Simulation summary

[DFT (PBEsol)] Cu2In2HfSnO8 [Imm2, #44] (remark: doubtful: the cell and its end members may not have kept one structure): CuInSnO4–CuInHfO4 mixing energy (Imma endmembers as reference) = 59.44 meV per atom
[DFT (PBEsol)] MnP-type PtSi, (001) slab, film 12.0 angstroms in thickness: electron work function = 4.78 eV; vs experimental value: PtSi (Pnma): work function = 5.4 eV (300 K)
[HSE06 hybrid DFT] Al2PAs [R3m, #160], (11-20) slab, film 5.9 angstroms in thickness: IP = 5.91 eV
[DFT (PBE)] CuFe2O4 [Fd-3m, #227]: calculated energy band gap = 0.00 eV
[PBE+D3(BJ)] SnSSe [C2/m, #12], atomically thin sheet, 1L: mean distance to the closest neighbouring atom = 2.635 Å, thickness excluding van der Waals radii = 3.266 Å, unit cell dimension a = 3.747 Å, length of lattice vector b = 6.473 Å
[PET-OMat-S (machine-learned potential)] CaFeCoP2 [I-4m2]: ΔE_f = -0.87 eV atom⁻¹
[SevenNet-0 (machine-learned potential)] VGaO3 [R-3, #148]: bulk modulus B = 193 GPa
[DFT (PBEsol)] Co2Ni2Cu [Immm, #71]: DOS near E_F (about ±0.2 eV) = 1.179 states/eV per atom, spin polarization ratio near the Fermi energy = -71.82 %, max. atomic spin moment m_s = 1.616 Bohr magnetons
[PET-OMAD-S+D3(BJ) (machine-learned potential)] Zn3Al2N4 [C2/c, #15]: ΔE_f = -0.56 eV atom⁻¹
[DFT-LDA] CaAgAs [P-62m]: cell volume per atom = 20.0 Å³ per atom; vs experimental value: volume = 21.32 Å³/atom (diffraction)
[DFT-LDA] Ta2PdS6 [C2/m, #12], neutral palladium-on-tantalum antisite defect, 27 atoms/cell: DOS near E_F (about ±0.4 eV) = 0.216 states/eV per atom
[PBE+D3(BJ)] HgPBr [Cm], sheet, 2 layers: mean distance to the closest neighbouring atom = 2.380 Å, thickness excluding van der Waals radii = 7.662 Å, average interlayer distance d = 5.144 Å
[MEAM (force field)] CoCu [P-6m2, #187]: G_H = 63.61 GPa, E_Hill = 172.3 GPa, elastic stiffness coefficient c11 = 297.4 GPa, elastic stiffness coefficient c12 = 152.4 GPa, elastic stiffness coefficient c13 = 146.6 GPa, elastic stiffness coefficient c33 = 287.8 GPa
[r2SCAN meta-GGA] RbCa2AsSe [I-4m2]: unit cell dimension a = 4.976 Å, lattice parameter c = 16.40 Å
[PBE+D3(BJ)] HfZrS4 [C2/m, #12], atomically thin sheet, 1L: ΔE_f = -1.58 eV atom⁻¹
[MEAM (force field)] L11 CoPt, (11-20) slab, film 8.1 angstroms in thickness: surface energy σ = 2.30 J m-2
[DFT (PBEsol)] Pt3Au2Ag [Amm2]: lowest optical phonon frequency at Γ (imaginary shown as negative) = 41.90 cm^-1
[r2SCAN meta-GGA] NiRu3Al4 [Im-3m, #229], nickel-site palladium, 1 out of 4: substitution energy = -0.57 eV
[DFT-LDA] thortveitite-type Mg2As2O7 [C2/m, #12], oxygen-site phosphorus (site 2 of 3), P doping level: 14.3%: total spin moment per cell = 1.096 Bohr magnetons, max. atomic spin moment m_s = 0.461 Bohr magnetons
[LAK] C15 CaAl2 [Fd-3m], Ge substituting for Al, 1 in 16 (remark: doubtful: it includes the strain energy of another functional's geometry): substitution energy = -0.06 eV
[DFT (PBEsol)] L12 ScIn3 [Pm-3m], (111) surface, 5.1 Å film: mean distance to the closest neighbouring atom = 2.994 Å, vertical distance between the film's topmost and bottommost nuclei = 2.823 Å, minimum interatomic distance = 2.994 Å
[HSE06@PBE] AgCl [P6_3mc, #186], (10-10) slab, film 7.3 angstroms in thickness: conduction band minimum below the vacuum level = 4.41 eV; vs experimental value: AgCl (Fm-3m): electron affinity = 3 eV
[DFT (PBE)] CuGaTe2 [R-3m, #166]: cell volume per atom = 23.0 Å³ per atom
[DFT (PBE)] TaNbAsP [Pmm2, #25]: DOS near E_F (about ±0.4 eV) = 0.230 states/eV per atom, G_H = 104.8 GPa, E_Hill = 263.8 GPa, Poisson's ratio (Voigt–Reuss–Hill average) = 0.259
[DFT (PBE)] CoC2N2S2 [C2/m, #12], atomically thin sheet, number of layers: 2: max. atomic spin moment m_s = 0.799 Bohr magnetons
[r2SCAN meta-GGA] ZrSeF2 [P4/mmm, #123], zirconium-site antimony, 1 out of 8 (remark: doubtful: the moment doesn't fit the electron count, so bands are partly filled on this k-mesh): total spin moment per cell = 0.574 Bohr magnetons, max. atomic spin moment m_s = 0.139 Bohr magnetons
[DFT (PBE)] alpha-SrSi2, (001) slab, film 9.7 angstroms in thickness (remark: doubtful: it includes the strain energy of another functional's geometry): surface energy σ = 0.83 J m-2
[DFT (PBEsol)] CoNiB2 [Amm2, #38], (010) slab, film 8.6 angstroms in thickness: DOS near E_F (about ±0.2 eV) = 0.514 states/eV per atom
[DFT (PBEsol)] NbCrN [P4/nmm], Mo substituting for Cr, 1 in 8 (remark: doubtful: it includes the strain energy of another functional's geometry): substitution energy = 0.00 eV
[PBE+D3(BJ)] MoVS2Te2 [P3m1, #156], neutral molybdenum-on-vanadium antisite defect, 24 atoms/cell: average outward movement of the atoms coordinating the defect site = 0.048 Å, maximum host-atom displacement = 0.048 Å
[DFT (PBEsol)] Li6Sb2Se3S3 [P1, #1]: crystal density = 3.524 g cm⁻³, mean distance to the closest neighbouring atom = 2.489 Å, unit cell dimension a = 7.190 Å, length of lattice vector b = 7.208 Å, lattice parameter c = 7.692 Å, mean separation ⟨d⟩ between sulfur and its 5 closest neighbors = 2.494 Å
[PET-OMat-S (machine-learned potential)] ZnSiSb2 [R3m, #160], (11-20) slab, film 8.6 angstroms in thickness: surface energy σ = 0.39 J m-2